Simulation summary

| Compound | Symmetry | System | measured | Theory | Remark | Formation energy [eV/atom] |
|---|---|---|---|---|---|---|
| Rb2PtI6 | #225 | - | - | LAK | - | -1.1 |
| monoclinic BaBiO3 | #12 | - | - | r²SCAN | - | -2.0 |
| WMo2VS8 | #8 | - | - | r²SCAN | doubtful: it includes the strain energy of another functional's geometry | -1.0 |
| ZrSnS4 | #10 | - | - | rVV10 | doubtful: it includes the strain energy of another functional's geometry | -1.0 |
| Sc2Pt3Si2 | #55 | - | - | r²SCAN+rVV10 | doubtful: it includes the strain energy of another functional's geometry | -1.3 |
| K2NaTaNb2O9 | #6 | - | - | r²SCAN | - | -2.8 |
| ordered CdTe0.75S0.25 | #215 | - | - | GGA-PBEsol | - | -0.4 |
| YIr2Si2 | I4/mmm | - | - | DFT-LDA | - | -1.1 |
| Sb2Te3 | #71 | - | Sb2Te3 (rhombohedral, R-3m): formation enthalpy = -56.5 kJ/mol (298 K) | GGA-PBEsol | - | 0.0 |
| Sc4Pd3PtSb4 | #215 | - | - | GGA-PBE | doubtful: it includes the strain energy of another functional's geometry | -1.0 |
| In5GaSb2As4 | #6 | - | - | MACE-MPA-0 (machine-learned potential) | - | -0.2 |
| Mg2Zn2S3Se | #38 | - | - | MACE-MPA-0+D3(BJ) (machine-learned potential) | - | -1.1 |
| Zr3CN2 | Immm | - | - | GGA-PBE | - | -1.5 |
| KNa3Se2 | P-4m2 | - | - | SevenNet-l3i5+D3(BJ) (machine-learned potential) | - | -1.1 |
| In3Se2S | Cm | - | - | SevenNet-0+D3(BJ) (machine-learned potential) | - | -0.5 |
| SnGeSeTe | Cm | - | - | GGA-PBEsol | - | -0.2 |
| AgInTe2 | I-42d | - | formation enthalpy = -123 kJ/mol, or -0.3187 eV/atom | AM05 | doubtful: it includes the strain energy of another functional's geometry | -0.2 |
| ordered Sn0.5Ge0.5O2 | #14 | - | - | MACE-MPA-0+D3(BJ) (machine-learned potential) | - | -1.8 |
| In3PAsSb | #8 | - | - | GGA-PBE | - | -0.2 |
| orthorhombic MgGeN2 | #33 | - | - | GGA-PBEsol | doubtful: it includes the strain energy of another functional's geometry | -0.7 |
| Mo4W2CoIr | Pm | - | - | GGA-PBE | - | 0.0 |
| ZrTi3VN5 | #107 | - | - | MACE-MPA-0 (machine-learned potential) | - | -1.6 |
| YCoO3 | #167 | - | - | DFT-LDA | - | -2.7 |
| InSi2NbO8 | I-4m2 | - | - | SevenNet-l3i5+D3(BJ) (machine-learned potential) | - | -2.4 |
| ordered SnS1.25Se0.75 | #6 | two-dimensional structure, 1L | - | LAK | doubtful: it includes the strain energy of another functional's geometry | -0.4 |
| HgZnS2 | P3m1 | - | - | PET-MAD-S 1.6 (machine-learned potential) | - | -0.6 |
| CsK3I2Br2 | #139 | - | - | GGA-PBE | - | -1.7 |
| Si2GeC | P63mc | - | - | AM05 | doubtful: it includes the strain energy of another functional's geometry | 0.4 |
| B2 RuAl | Pm-3m | - | formation enthalpy = -124 kJ/mol (give or take 0.017, by direct synthesis calorimetry) | PET-OMAD-S (machine-learned potential) | - | -0.6 |
| β-Ge3N4 | P63/m | - | Ge3N4 (phase not stated): formation enthalpy = -15.1 kcal/mol (298 K) | r²SCAN+D3(BJ) | doubtful: it includes the strain energy of another functional's geometry | -0.2 |
| Al10As2Sb3P5 | #6 | - | - | GGA-PBEsol | - | -0.4 |
| W2MoS3Se3 | #8 | two-dimensional structure, 1L | - | PBE+D3(BJ) | - | -0.7 |